Calculated properties

1. MgZrPdZn (F-43m), (110) surface, 9.2 Å film: HSE06 computed band-gap energy 0.00 eV
2. Mg4GaSn (P4/mmm, no. 123): HISS computed band-gap energy 0.00 eV
3. BaV2CoO8 (P-3), (10-10) surface, 4.5 Å film: HSE06 computed band-gap energy 2.16 eV
4. Cu2Al2STe3 (C2): rSCAN computed band-gap energy 1.43 eV
5. (110)-oriented ZrRuSb surface (F-43m, no. 216), d_slab = 19.9 Å: HISS computed band-gap energy 0.00 eV
6. Ag2TeS2Se (Cmc21), (010) surface, 4.2 Å film: HSE06 computed band-gap energy 2.00 eV
7. La6Ag5Al (Cmmm, no. 65): HSE06 computed band-gap energy 0.00 eV
8. Ca3PdCu, film with its surfaces parallel to the (010) planes, ca. 8 Å thick, in the ordered crystal's own setting, outermost Ca sites occupied by La: HSE06 computed band-gap energy 0.00 eV
9. (001)-oriented CrAsSe surface (P2_13, no. 198), d_slab = 9.0 Å: HSE06 computed band-gap energy 0.77 eV
10. PdAuSnSb, film with its surfaces parallel to the (11-20) planes, slab thickness of about 8 Å: r2SCAN computed band-gap energy 0.00 eV
11. (001)-oriented CoNi2 surface (Immm, no. 71), d_slab = 11.0 Å: HISS computed band-gap energy 0.00 eV
12. (110)-oriented Ni3CuAl2 surface (P4/mmm, no. 123), d_slab = 8.2 Å: PBEsol computed band-gap energy 0.00 eV
13. LaAsP (P21/c): PBEsol computed band-gap energy 0.00 eV
14. (110)-oriented Mg8La surface (I4/mmm, no. 139), d_slab = 20.3 Å: HSE06 computed band-gap energy 0.00 eV
15. LiScZrCoCu2Al3 (Pm, no. 6): HISS+SOC computed band-gap energy 0.00 eV
16. Ta6Ag3Au (Amm2, no. 38): r2SCAN computed band-gap energy 0.00 eV
17. powellite (calcium molybdate): r2SCAN+rVV10 computed band-gap energy 3.77 eV [experimental value: band gap = 3.79 eV (tetragonal scheelite, powder, UV-vis diffuse reflectance)]
18. Sc2Au3Ag (P4mm, no. 99): HSE06 computed band-gap energy 0.00 eV
19. K2LiInAs2 (Cmce), (110) surface, 9.9 Å film: HSE06 computed band-gap energy 1.34 eV
20. Rh4NiIn5 (P4/mmm), (110) surface, 8.8 Å film: LDA computed band-gap energy 0.00 eV
21. MgCd4SeTe4 (Cm, no. 8): LDA computed band-gap energy 0.64 eV
22. Be2HgZnTeSe3 (Cm): HSE06 computed band-gap energy 1.50 eV
23. LN-type zinc metastannate: HSE06@PBE computed band-gap energy 3.06 eV [experimental value: band gap = 3.4 eV]
24. GeIn2Te4 (C2/m, no. 12): LDA computed band-gap energy 0.00 eV